- elemental silver (Ag): DFT-LDA elastic stiffness coefficient c$_{44}$ 64.58 GPa, Poisson's ratio from the Hill-averaged bulk and shear moduli 0.370, longitudinal sound velocity v$_{l}$ (polycrystalline) 4.108 km/s, shear sound speed (polycrystalline) 1.865 km/s, Debye temperature derived from elastic moduli 247.7 K [measured: C44 46 GPa (fcc, single crystal), Poisson's ratio 0.37 (polycrystal, 295 K), longitudinal speed of sound 3704 m/s (293 K), transverse speed of sound 1.61 km/s (polycrystal, 295 K), Debye temperature 227.3 K (compiled low-temperature limit)]
- orthorhombic BTO, -3% (001) biaxial strain: GGA-PBE theoretical band gap 2.34 eV [measured: BaTiO3 (P4mm): band gap 3.3 eV (n-type)]